Calculated properties

According to PBE, orthorhombic ScIrPd (Imma) has a density of states within about 0.2 eV of the Fermi energy of 0.939 states/eV per atom. In the lab, Pd (Fm-3m) shows a volume of 14.71 Å³/atom (diffraction). At the PBE level, fcc palladium shows a cell volume per atom of 15 Å^3/atom. According to PBE, monoclinic TaNbO5 (Pm) (-1.5% [001] uniaxial strain) has a cell volume per atom of 14 Å^3/atom. According to r2SCAN, Sc4In3YN8 (Pm) (-0.8% biaxial strain in the (001) plane) has a maximum first-shell bond length around indium of 2.363 angstrom and an ε_zz (z normal to the (001) plane) of 0.403 %. At the r2SCAN level, cubic VCo2Pb (Fm-3m) (remark: doubtful: it includes the strain energy of another functional's geometry) shows a formation energy per atom of 0.3 eV per atom. According to HSE06, rhombohedral PbFe2TiO6 (R3) (constrained to the BaFe2TiO6 lattice) has a theoretical E_g^dir of 2.642 eV and a maximum site-projected spin moment of 4.137 μ_B. According to PBE, orthorhombic Gd3CeO4 (Amm2) (at a pressure of 15 GPa) has an a-axis length of 3.674 angstrom, a lattice parameter b of 7.357 angstrom, a c lattice constant of 10.39 angstrom, a density of 7.987 g/cm3, a mean NN distance of 2.245 angstrom and a shortest Ce nearest-neighbour distance of 2.237 angstrom. At the RPBE+D3 level, Hg2ZnTe3 (C2) (-1% biaxial strain in the (001) plane) shows a cell volume per atom of 30 Å^3/atom. According to SevenNet-l3i5 (machine-learned potential), rhombohedral MgCdSn2O6 (R3) has a cell volume per atom of 13 Å^3/atom. Measurements on YTaO4 (P2/c) find an optical gap of 5.1 eV (at an unstated temperature, from absorption and luminescence, on a powder). At the PBE level, M'-yttrium tantalate (P2/c) shows a theoretical VBM–CBM gap of 4.1 eV. At the PET-OMat-S (machine-learned potential) level, trigonal TaNbC (P-3m1) (+1.5% equibiaxial strain in (11-20)) (remark: without LO-TO splitting) shows a highest-frequency Γ mode without LO–TO splitting of 631 1/cm. At the revTPSS level, tetragonal SrAl2PbO6 (P4/mmm) (at a pressure of 16 GPa) shows a density of states within about 0.2 eV of the Fermi energy of 0.389 states/eV per atom. According to PET-OMAD-S (machine-learned potential), monoclinic Sb3V3N8 (Pm) has a minimum optical phonon frequency ω_min at the Γ point (imaginary modes negative) of 59.03 1/cm. When MnZn3 (α) is measured, the ordered moment is 2.5 μB (for Mn, neutron diffraction). According to LDA, cubic MnZn3 (Pm-3m) (remark: not the ground state) has a density of states within about 0.2 eV of the Fermi energy of 0.550 states/eV per atom, an average Fermi velocity of 4.375 10⁵ m/s, a spin polarisation near the Fermi level of -0.89 % and a maximum site-projected spin moment of 2.341 μ_B. According to PBE, monoclinic MgZnCr2O8 (P2) has a cell volume per atom of 10 Å^3/atom. At the PBE level, orthorhombic Ni2GaBi (Pmc21) shows a density of states within about 0.2 eV of the Fermi energy of 0.342 states/eV per atom.